When Al2AsSb (space group P-4m2) is calculated with DFT (LDA), the calculated E$_g$ (direct) is 0.627 eV.
We ran DFT-PBEsol on tetragonal CdCaO$_2$ (space group #115) and found that its calculated E$_g$ (direct) is 1.632 eV. Measurements on Cd0.5Ca0.5O (alloy, Fm-3m) find an optical gap of 2.83 eV.
We ran PBE+D3(BJ) on trigonal Al$_3$P$_2$As (space group #156) (under biaxial strain of -1.6% in the (0001) plane) and found that its calculated E$_g$ (direct) is 2.453 eV.
We ran DFT-PBEsol on ZrTiO4 (space group Cmmm) (+1% biaxial strain in the (001) plane) and found that its calculated E$_g$ (direct) is 2.183 eV. Experiment gives unstrained ZrTiO4 (alloy, Pbcn) a band gap of 3.65 eV (diffuse reflectance at room temperature).